DFT results

RPA@r²SCAN run on ordered Ta₀.₅Nb₀.₅B₂ (Pmmm) finished: ΔE vs. P6/mmm order = -5.553 meV per atom
PET-OMat-S (machine-learned potential) run on YCu₄Ga (Cmmm) finished: atomic volume = 15 Å^3/atom
TM run on ScMnPt₂ (P4/mmm), biaxially strained by -1.2% in the (001) plane finished: magnetization M = 1.0 Bohr magnetons per atom
DFT (r2SCAN) run on Ni₃Cd (I4/mmm), in the Ni₃Ga lattice finished: magnetization M = 0.3 Bohr magnetons per atom
HSE06+D3 run on MoH₃F₃ (R3m), at 4 GPa finished: calculated minimum direct band gap = 4.754 eV, orientationally averaged effective hole mass (harmonic average) = 1.550 m0
SCAN+rVV10 run on NiCu3Al (I4mm) (remark: doubtful: it includes the strain energy of another functional's geometry) finished: ΔE_f = -0.1 eV atom⁻¹
DFT-PBEsol run on Pb2ZnHgTe4 (P2/m), at 3 GPa finished: atomic volume = 27 Å^3/atom
DFT (r2SCAN) run on HfTeHI (R3m), under +2.25% shear between [1-100] and [0001] finished: calculated minimum direct band gap = 2.261 eV
HSEsol run on Zr₂TiMo₉ (Immm) finished: atomic volume = 16 Å^3/atom
revTPSS run on Al₂GaP₂As (I4mm) finished: ΔE_f = -0.2 eV atom⁻¹
SevenNet-l3i5 (machine-learned potential) run on KAgHgS₂ (C2/m) finished: ΔE_f = -0.5 eV atom⁻¹
hybrid DFT (HSE06) run on Mo₃Rh (Pm-3n) (remark: doubtful: it includes the strain energy of another functional's geometry) finished: ΔE_f = 0.0 eV atom⁻¹
PBE+U run on TlMn₃F₇ (Imma) finished: maximum atom-resolved spin moment = 4.680 μ_B
DFT-PBEsol run on AlB2-type ZrB₂, under uniaxial strain of +1% in the [0001] direction finished: DOS within ~0.2 eV of E_F = 0.106 states/eV per atom, energy difference ΔE with respect to the unstrained lattice = 1.230 meV per atom, uniaxial tensile stress (negative in compression) = 3.965 GPa
DFT-PBEsol run on B2 NiMn, under uniaxial strain of -2% in the [001] direction finished: atomic volume = 12 Å^3/atom [measured: unstrained NiMn (Pm-3m): volume 13.23 Å³/atom (diffraction)]
DFT (r2SCAN) run on K₄AuCuAsP (Cm) finished: atomic volume = 28 Å^3/atom
optB88-vdW run on Nb (Im-3m) finished: atomic volume = 18 Å^3/atom [measured: volume 18.07 Å³/atom (diffraction)]
HSE06+D3(BJ) run on C8H4N2S2 (P21/c), at 4 GPa finished: calculated energy band gap = 3.4 eV
DFT-PBEsol run on Ga2Al2NP3 (Cm) finished: transverse elastic wave velocity in the polycrystal = 3.977 km/s, θ_D from the mean sound velocity = 508.2 K
OFR2 run on V₂Pd₃ (I4/mmm), +3% strain along the [110] axis, no transverse cell relaxation finished: DOS within ~0.2 eV of E_F = 1.045 states/eV per atom
DFT (LDA) run on W3Pt (Pm-3n) finished: DOS within ~0.2 eV of E_F = 0.919 states/eV per atom
DFT-PBEsol run on TiTa₂SiC₄ (R3m) finished: ΔE_f = -0.4 eV atom⁻¹
DFT (r2SCAN) run on Rh₂HgGa (P4₂/mmc) finished: atomic volume = 15 Å^3/atom
rev-vdW-DF2 run on MoVTe₄ (P-3m1) finished: atomic volume = 25 Å^3/atom